Simulation summary

Ge5Sb3 (#221) by r²SCAN => V/N 23.0 Å3/atom
ThAsS (#129) by PET-OMat-S (machine-learned potential) => V/N 22.5 Å3/atom
U4Ir4TlIn (#83) by r²SCAN (remark: doubtful) => V/N 21.3 Å3/atom
Pb4Se3 (C2/m) by HSE => V/N 29.9 Å3/atom
tantalum(V) oxide (#12) by HSE (remark: doubtful: two programs disagree under PBEsol) => V/N 18.0 Å3/atom [expt.: Ta2O5 (Pmmm): volume = 12.73 Å³/atom (diffraction)]
Fe4Pt3Ni (P4/mmm) by GGA-PBEsol => V/N 12.8 Å3/atom
PtTa2S4Se2 (#12) by rVV10 => V/N 21.0 Å3/atom
Nb4VC5 (#12) by GGA-PBEsol => V/N 10.6 Å3/atom
Co5Al (#189) by SevenNet-0 (machine-learned potential) => V/N 11.2 Å3/atom
La2PdAs (#63) by r²SCAN => V/N 28.1 Å3/atom
Ta2Nb5Pd (#139) by r²SCAN => V/N 17.5 Å3/atom
CmCd3O4 (#221) by HSE => V/N 14.3 Å3/atom
IrPtGe2 (#11) by PET-OMat-S (machine-learned potential) => V/N 16.4 Å3/atom
Ti2Nb2Mo2CoCu (#115) by GGA-PBEsol => V/N 14.8 Å3/atom
Mg2CdHg2Te5 (C222) by r²SCAN+D4 => V/N 34.3 Å3/atom
Si2SO3 (C2) by MACE-MPA-0 (machine-learned potential) => V/N 16.5 Å3/atom
MgZr3Co2 (#123) by EAM (force field) => V/N 18.1 Å3/atom
Hf3Zr2S4Se6 (#8) by r²SCAN+D3(BJ) => V/N 24.3 Å3/atom
Hf5C4N (#12) by r²SCAN => V/N 12.3 Å3/atom
Ca3Mg2NbO6 (C2) by GGA-PBEsol => V/N 11.6 Å3/atom
SrAu2SnS4 (#23) by AM05 => V/N 25.1 Å3/atom
layered perovskite Sr2MoO4 (#139) by HSE => V/N 13.8 Å3/atom
Ti9In2GaN3 (P-3m1) by r²SCAN => V/N 14.4 Å3/atom
Sc4AlInSe2 (P2/m) by r²SCAN => V/N 21.8 Å3/atom
SrSe (P63/mmc) by GGA-PBEsol => V/N 29.9 Å3/atom [expt.: SrSe (Fm-3m): volume = 30.23 Å³/atom (diffraction)]
W5Ag2 (C2/m) by EAM (force field) => V/N 16.7 Å3/atom
Ti3Pd2PtGe2Si (Amm2) by PET-OMat-S (machine-learned potential) => V/N 15.5 Å3/atom
K2InGaS4 (#7) by r²SCAN => V/N 27.2 Å3/atom
Zr2V3Ir (R-3m) by GGA-PBEsol => V/N 16.1 Å3/atom
strontium mononitride (#12) by r²SCAN => V/N 21.5 Å3/atom
Cr3WB4 (#7) by SevenNet-0 (machine-learned potential) => V/N 9.0 Å3/atom
La3PdGe3 (#44) by r²SCAN => V/N 25.6 Å3/atom